Calculated properties

AsPS6Sr2 [R3] by r2SCAN+D3(BJ) -> frequency of the lowest Γ-point optical mode (negative values denote imaginary frequencies) 54.46 1/cm
MgNY2 [P6_3/mmc] by PET-OMat-S (machine-learned potential) -> Voigt–Reuss–Hill shear modulus 28.14 GPa, aggregate Young's modulus Y (VRH) 72.34 GPa, elastic tensor component C11 120.9 GPa, elastic tensor component C12 35.32 GPa, elastic tensor component C13 22.05 GPa, elastic tensor component C33 107.5 GPa
Bi3Ir4P4Sb [P1] by r²SCAN -> crystal density 11.60 g/cm^3, mean NN distance 2.439 Å, a 6.281 Å, lattice constant b 6.356 Å, c 6.372 Å, avg. distance from Sb to its 4 NNs 2.697 Å
Au2GaAlO4 [P-6m2] by r2SCAN+D4 -> frequency of the lowest Γ-point optical mode (negative values denote imaginary frequencies) 24.64 1/cm, mean clamped-ion dielectric constant 7.510, directionally averaged long-wavelength refractive index 2.740, Δn (ne − no) -0.575
GeSY [P4/nmm] by optB88-vdW -> density of states N(E) averaged over approximately EF ± 0.2 eV 0.339 states/eV per atom
Mg3Si2 [P4/mbm] by HSE -> bulk modulus K 63 GPa
Ni2RhZn3 [P4/mmm] by r²SCAN -> volume per atom 12.2 Å^3/atom
CaIn2O4 (calcium indate) [Fd-3m] by r²SCAN -> low-frequency dielectric constant 9.3
In3PSb2 [Imm2] by PET-OMat-S (machine-learned potential) (remark: without LO-TO splitting) -> highest-frequency Γ mode without LO–TO splitting 285 1/cm
ordered Sc0.4In0.4Al0.2N [R3m], at 2 GPa by PET-OMAD-S (machine-learned potential) -> volume per atom 11.0 Å^3/atom
Ag3Mg2Si4Sr2Zn [Cm] by HSE -> theoretical band-gap energy 0.00 eV
NaPtPS4 [I4/mcm], at 1 GPa by GGA-PBEsol -> frequency of the lowest Γ-point optical mode (negative values denote imaginary frequencies) 56.04 1/cm, mean clamped-ion dielectric constant 5.972, directionally averaged long-wavelength refractive index 2.444
CuAu-type copper indium sulfide by DFT-LDA -> Debye characteristic temperature from elastic data 291.9 K [experiment: CuInS2 (roquesite, I-42d): Debye temperature = 273 K (extrapolated to 0 K)]
FeGa [Pm-3m], on the lattice of FeAl by HSE -> density of states N(E) averaged over approximately EF ± 0.2 eV 0.581 states/eV per atom, DOS spin polarization near EF -72.33 %, maximum local spin moment 2.659 Bohr magnetons
B2 CoGa by vdW-DF3-opt2 -> volume per atom 11.6 Å^3/atom [experiment: volume = 11.92 Å³/atom (diffraction)]
AgIr7 [P4/mmm] by HSE12s+SOC -> theoretical band-gap energy 0.00 eV
ordered BaAl0.5Ga1.5O4 [P1] by HSE -> volume per atom 15.6 Å^3/atom
In2N3Sc [Immm] by PET-OMat-S (machine-learned potential) -> bulk modulus K 168 GPa
Ga2Se2Te [Immm], on the lattice of Sc2Se2Te by HISS -> density of states N(E) averaged over approximately EF ± 0.2 eV 0.205 states/eV per atom
CaSnTe2 [P4/mmm] by r²SCAN (remark: without LO-TO splitting) -> highest-frequency Γ mode without LO–TO splitting 167 1/cm
ordered Ag2Si0.5Ge0.5SeS2 [Cm] by SevenNet-l3i5 (machine-learned potential) -> bulk modulus K 48 GPa
ordered ScAuSn0.75Ge0.25 [P-43m] by PET-OMat-S (machine-learned potential) -> formation energy from the elements -0.74 eV/atom
AgLuO [P4/nmm] by SevenNet-l3i5 (machine-learned potential) -> bulk modulus K 84 GPa
BaOsO3 [Pm-3m] by HSE (remark: without LO-TO splitting) -> highest-frequency Γ mode without LO–TO splitting 579 1/cm